Computed values

AlAm3S6 (Cmc21) | HSE06 | calculated lowest direct bandgap: 1.66 eV
rubidium iodate (RbIO3) (R3m) | GW (G0W0 from r2SCAN) | calculated lowest direct bandgap: 5.12 eV | VBM quasiparticle weight Z: 0.79 | Z_CBM: 0.82 | calculated electronic band gap Eg with SOC included: 4.90 eV | calculated minimum direct band gap with spin-orbit coupling: 4.90 eV [observed: optical gap 4.0 eV (at an unstated temperature), band gap 4.0 eV (powder)]
AgGaMo2O8 (P-3m1) | HSE06 | calculated lowest direct bandgap: 4.69 eV | calculated electronic band gap Eg with SOC included: 4.53 eV
zinc blende boron phosphide (F-43m) | HSE06 | calculated lowest direct bandgap: 4.34 eV | calculated electronic band gap Eg with SOC included: 1.95 eV [observed: band gap 2.0 eV (zinc blende); BP (F-43m): smallest direct gap 4.25 eV (film, photo- and electroreflectance)]
NiPtSbO6 (P42nm) | HSE06 | calculated lowest direct bandgap: 0.67 eV
Sr2ZnWO6 (I4/m) | HSE06 | calculated lowest direct bandgap: 4.73 eV | calculated electronic band gap Eg with SOC included: 4.51 eV | calculated minimum direct band gap with spin-orbit coupling: 4.68 eV
NaCuHfSeS2 (Cmcm) | HSE06 | calculated lowest direct bandgap: 1.24 eV | calculated electronic band gap Eg with SOC included: 1.22 eV | calculated minimum direct band gap with spin-orbit coupling: 1.22 eV
Sr8P5Cl (I-4) | HSE06 | calculated lowest direct bandgap: 2.18 eV | calculated electronic band gap Eg with SOC included: 2.16 eV
calcium orthotellurate (Ca3TeO6) (R-3) | HSE06 | calculated lowest direct bandgap: 5.90 eV | calculated electronic band gap Eg with SOC included: 5.45 eV | calculated minimum direct band gap with spin-orbit coupling: 5.90 eV
stannite-type Cu2CdSnTe4 | HSE06 | calculated lowest direct bandgap: 0.71 eV | calculated electronic band gap Eg with SOC included: 0.46 eV | calculated minimum direct band gap with spin-orbit coupling: 0.46 eV
Na2Pd(NO3)4 (P21/c) | r²SCAN | calculated lowest direct bandgap: 2.19 eV
BaLaCuTe3 (Cmcm) | HSE06 | calculated lowest direct bandgap: 1.65 eV | calculated electronic band gap Eg with SOC included: 1.11 eV | calculated minimum direct band gap with spin-orbit coupling: 1.48 eV
Sr2EuMoO6 (P21/c) | HSE06 | calculated lowest direct bandgap: 0.47 eV
NaNpI6 (R-3) | r2SCAN+U | calculated lowest direct bandgap: 0.33 eV | calculated electronic band gap Eg with SOC included: 0.27 eV
K6MgBr8 (Fm-3m) | HSE06 | calculated lowest direct bandgap: 5.46 eV | calculated electronic band gap Eg with SOC included: 5.29 eV | calculated minimum direct band gap with spin-orbit coupling: 5.29 eV
Rb2ZrCl4F2 (C2/m) | r2SCAN+rVV10 | calculated lowest direct bandgap: 4.22 eV
Fr2NaVCl6 (Fm-3m) | r2SCAN+U+rVV10 | calculated lowest direct bandgap: 1.62 eV | calculated electronic band gap Eg with SOC included: 1.54 eV
Gd2GeAt2 (R-3m) | HSE06 | calculated lowest direct bandgap: 0.53 eV
KSrGeCl5 (C2/c) | HSE06 | calculated lowest direct bandgap: 4.93 eV | calculated electronic band gap Eg with SOC included: 4.88 eV
Cs2ZnGeS4 (Fddd) | HSE06 | calculated lowest direct bandgap: 3.98 eV | calculated electronic band gap Eg with SOC included: 3.97 eV
ScRhCl6 (C2) | HSE06 | calculated lowest direct bandgap: 3.49 eV | calculated electronic band gap Eg with SOC included: 3.41 eV
DyErAg2Te4 (Cmm2) | HSE06 (remark: 4f levels left out) | calculated lowest direct bandgap: 1.45 eV | calculated electronic band gap Eg with SOC included: 1.34 eV | calculated minimum direct band gap with spin-orbit coupling: 1.38 eV
P2Se7 (P-1) | HSE06 | calculated lowest direct bandgap: 1.85 eV | calculated electronic band gap Eg with SOC included: 1.69 eV
NaCa2MnCl8 (P2/m) | r2SCAN+U+rVV10 | calculated lowest direct bandgap: 1.05 eV